Within DFT-r2SCAN, Au2BaF8 (space group #82) is found to have a volume of 16.4 Å³ per atom. As measured, it has a volume of 16.55 Å³/atom (diffraction).